First-principles data

Compound & Space group & observed & Functional & Remark & Result \\
\hline
RbCaF3 & Pm-3m & - & HSE06+D3 & - & formation energy -3.67 eV atom⁻¹ \\
neodymium gallate & Pnma & - & rev-vdW-DF2 & without LO-TO splitting & highest optical phonon frequency at Γ 655 1/cm \\
orthorhombic praseodymium scandate & - & volume 13.01 Å³/atom (298 K, diffraction) & r²SCAN+D3 & - & cell volume per atom 13.0 A^3/atom \\
kyawthuite (bismuth antimonate) & - & - & DFT-r2SCAN & the highest of several in any direction & longitudinal optical phonon frequency at the Γ point 777 1/cm \\